4H-silicon carbide, initial structure: P63mc
functional: GGA-PBE
atomic volume: 10 Å³ per atom
experimental value: SiC (51-layer polytype, R3m): volume 10.34 Å³/atom (diffraction)

MnWSb₂ [P-3m1], using the VWSb₂ cell parameters
functional: LAK
remark: doubtful
spin polarization ratio near the Fermi energy: 15.48 %

HfNb₄N₅ [Immm]
functional: GGA-PBEsol
longest Hf bond length in the first coordination shell: 2.181 Å

Al₅InGa₂Sb₂As₆ [Pm], +2% [010] uniaxial strain
functional: GGA-PBEsol
atomic volume: 25 Å³ per atom

CoNiSi₄ [R-3m], +1.5% [11-20] uniaxial strain
functional: GGA-PBE
atomic volume: 13 Å³ per atom

HgZnTe2 [P3m1]
functional: PET-OMat-S (machine-learned potential)
lowest ω_opt(Γ) (< 0 if imaginary): 27.53 cm-1

Li2AgVO4 [Pmn21]
functional: r²SCAN
net magnetic moment μ: 0.0 μ_B/atom

ordered Hf₀.₅Zr₀.₅N [P4/mmm]
functional: PET-OMAD-S (machine-learned potential)
elastic modulus C44: 107.0 GPa
polycrystalline Poisson's ratio ν (Hill average): 0.259
longitudinal sound speed in the polycrystalline material: 6.492 km s⁻¹
polycrystalline transverse sound velocity: 3.701 km s⁻¹
Debye temperature from elastic constants: 541.6 K